According to GGA-PBEsol, Fe2CoNiB4 (iron cobalt nickel boride) (#6) (sheared by +2.4% between the [100] and [010] axes) has a net spin moment of 0.14 μB per atom.
According to PBE+U, CoGaAl2O6 (cobalt gallium aluminum oxide) (#146) has a net spin moment of 0.00 μB per atom.
Experimentally, unstrained GdRh3B (cubic perovskite, Pm-3m) has a saturation moment per atom of 1.374 μB (ceramic, 2 K, isothermal magnetisation). According to r²SCAN, GdRh3B (gadolinium rhodium boride) (#221) (-1.2% [001] uniaxial strain) has a net spin moment of 1.28 μB per atom.
At the MS2 level, a sheet of TiBr3 (+1.5% biaxial strain in its plane) shows a net spin moment of 0.25 μB per atom.
Experimentally, Li2MgMn3O8 (P4332) has a net moment of 0.643 μB/atom (roughly, at 1.8 K, by magnetisation measurements, on a polycrystal). According to r²SCAN, Li2MgMn3O8 (lithium magnesium manganese oxide) (#166) (+2.4% [0001] uniaxial strain, lateral dimensions fixed) has a net spin moment of 0.64 μB per atom.
At the r²SCAN level, erbium disilicide (ErSi2) (#191) (under biaxial strain of -1% in the (0001) plane) shows a net spin moment of 0.92 μB per atom.
At the AM05 level, CrVTe4 (chromium vanadium telluride) (#74) (at 2 gigapascals) shows a net spin moment of 0.62 μB per atom.
In the lab, AgP2VSe6 (C2) shows a saturation moment per atom of 0.15 μB (isothermal magnetization). According to rev-vdW-DF2, AgP2VSe6 (#5) has a net spin moment of 0.20 μB per atom.
At the rVV10 level, CdNiCl4 (cadmium nickel chloride) (#12) (-2.4% [010] uniaxial strain) shows a net spin moment of 0.33 μB per atom.
According to GGA-PBE, the Li-Ni-In compound LiNiIn4 (#140) has a net spin moment of 0.00 μB per atom.
According to PBE+U, CrSnO4 (chromium tin oxide) (#14) has a net spin moment of 0.00 μB per atom.
According to GGA-PBE, HfV2O6 (hafnium vanadium oxide) (#21) (under biaxial strain of -2% in the (100) plane) has a net spin moment of 0.22 μB per atom.